Simulation summary

PBEsol+D3(BJ) gives MgZnTe2 (P-4m2) (+2.4% uniaxial strain along [001]) a cell volume per atom of 30 A^3/atom. TM gives MnTe (F4̄3m) (fixed MgTe cell) a maximum local spin moment of 4.414 μ_B. Measurements on unstrained MnTe (P63/mmc) find an ordered moment of 4.35 μB (single crystal, for Mn, single-crystal neutron diffraction at 90 K). AM05 gives Sc₂Si₂S₇ (C2/m) a cell volume per atom of 22 A^3/atom. rev-vdW-DF2 predicts that Hf₄SnPbAs₆ (I4̄2m) has a density of states within about 0.4 eV of the Fermi energy of 0.410 states/eV per atom. LDA gives MgAg2GeS4 (I-42m) a c33 of 87.55 GPa, a c44 of 22.67 GPa, a Poisson's ratio νH in the Hill approximation of 0.394, an isotropic aggregate VP of 4.641 km s⁻¹, a transverse acoustic velocity vT in polycrystalline form of 1.942 km s⁻¹ and a θD from elastic constants of 235.0 K. r2SCAN gives NiPdZn₂As₂ (P4̄m2) ([100] axis strained uniaxially by +0.75%) a softest optical mode frequency at q = 0 (negative if unstable) of 64.48 cm-1. LDA gives AlBNAs (R3m) a calculated band gap of 0.3 eV. r2SCAN predicts that SnHgS₂ (P3m1) ([112̄0] axis strained uniaxially by +0.5%) (remark: doubtful: it relaxed to a cell whose proportions differ from the given one's by over 8%) has a calculated band gap of 0.3 eV.